First-principles data

- U2Fe2Sn (P4/mbm): vdW-DF-cx+SOC electronic density of states near the Fermi level (within about 0.2 eV) 1.340 states/eV per atom
- cubic Ra2ZrSnO6 (#225): DFT-r2SCAN a 8.419 Å
- hexagonal ScPtNiGa(11-20) surface (#187), 4.1 Å film: DFT-r2SCAN electronic density of states near the Fermi level (within about 0.2 eV) 0.598 states/eV per atom
- orthorhombic Ag2CdSiS4 (#31), As substitutional on S (As_S) (site 1 of 3), 1 in 16: DFT-PBEsol (remark: doubtful: the moment doesn't fit the electron count, so bands are partly filled on this k-mesh) calculated widest gap in the density of states around EF 0.434 eV, calculated energy of the lowest unoccupied state relative to the highest occupied state 0.000 eV; vs measured: undoped Ag2CdSiS4 (Pmn21): band gap = 2.56 eV (powder, diffuse reflectance)
- Pt4Ni3 (R3), neutral Pt vacancy (site 1 of 2), 28-atom cell: PBEsol+DMFT largest paramagnetic-state d-shell local moment at long times 0.455 μB, largest unscreened (instantaneous) d-shell local moment 1.065 μB
- rhombohedral SrCa2Zn2Ga2 (#166): PET-OMAD-S (machine-learned potential) formation energy per atom -0.4 eV per atom
- orthorhombic ordered LaHf0.5Zr0.5Pt(001) surface (#72), 4.7 Å film: r2SCAN+SOC E_vac − EF 2.8 eV
- monoclinic Sc5SbSe5(100) surface (#12), 5.8 Å film: DFT (LDA) E_vac − EF 4.0 eV
- trigonal YScCu2Ga2 (#164), Ta substitutional on Sc (Ta_Sc), 1 in 6: optPBE-vdW (remark: doubtful: it includes the strain energy of another functional's geometry) energy of substitution 1.5 eV
- cubic MnAl (#221): DFT-PBEsol a 2.914 Å, ρ 5.496 g/cm3, average nearest-neighbour interatomic distance 2.524 Å, average distance from Al to its 8 nearest neighbors 2.524 Å; vs measured: a = 2.98 Å (CsCl type); MnAl (τ (L1_0), P4/mmm): density = 5.2 g/cm³
- cubic HfV2O7 (#205), Zr substitutional on vanadium (Zr_V), 1 in 8: SCAN+rVV10 calculated widest gap in the density of states around EF 2.787 eV, calculated energy of the lowest unoccupied state relative to the highest occupied state 0.000 eV
- tetragonal WPtNi2(100) surface (#119), 7.3 Å film: DFT-r2SCAN E_vac − EF 5.2 eV
- VSnSe4, S substitutional on Se (S_Se) (next to 2 Sn and 1 V) in a sheet, 4.17% S: mBEEF (remark: doubtful: the cells may differ in a second way, such as a distortion that only some of them made, so their differences needn't come from the stated change) E_vac − EF 6.1 eV
- TaZn3 (P63/mmc), (0001) surface, 6.7 Å film: r2SCAN+SOC surface energy σ 2.0 J/m^2
- orthorhombic ordered Cd0.75Hg0.25Te (#38), Ga substitutional on Hg (Ga_Hg), 1 in 4: DFT (LDA) (remark: doubtful: it includes the strain energy of another functional's geometry) energy of substitution 0.1 eV
- tetragonal Mg4MnPd5(110) surface (#123), 4.3 Å film: DFT-r2SCAN (remark: not the ground state) spin polarisation near the Fermi level -5.21 %, highest spin moment of any atom 4.384 μB
- hexagonal Hf4InC2As (#187): r2SCAN+SOC calculated bandgap energy 0.0 eV
- monoclinic Ca2ZrSnPN3 (#6): DFT-PBEsol electronic density of states near the Fermi level (within about 0.4 eV) 0.068 states/eV per atom, ΔE_mix vs. P2/m Ca2ZrSnN4 and P2/m Ca2ZrSnP4 166.6 meV atom⁻¹
- hexagonal YPdZn(10-10) surface (#189), 6.2 Å film: DFT-r2SCAN E_vac − EF 3.2 eV
- orthorhombic Ti3NSe(110) surface (#63), 6.1 Å film: DFT-PBEsol surface energy σ 1.9 J/m^2
- monoclinic ordered Mg0.5Cd0.25Zn0.25Te (#8), P substitutional on Te (P_Te) (next to 2 Cd, 1 Mg and 1 Zn), 1 in 16: DFT-PBEsol a 16.63 Å, b-axis lattice constant 4.402 Å, cell parameter along the c axis 7.778 Å, average bond length at the dopant site (4 nearest neighbors) 2.466 Å, volume change per atom -2.220 %
- cubic NiAlGe (#216), Pd substitutional on Ni (Pd_Ni), 1 in 8: MS-B86bl (remark: doubtful: it includes the strain energy of another functional's geometry) energy of substitution -0.2 eV
- rhombohedral Nb2W2O11 (#166): HSEsol calculated direct gap Eg,dir 3.684 eV
- tetragonal ScNi4As2(001) surface (#136), 5.6 Å film: DFT-HSE06 calculated bandgap energy 0.0 eV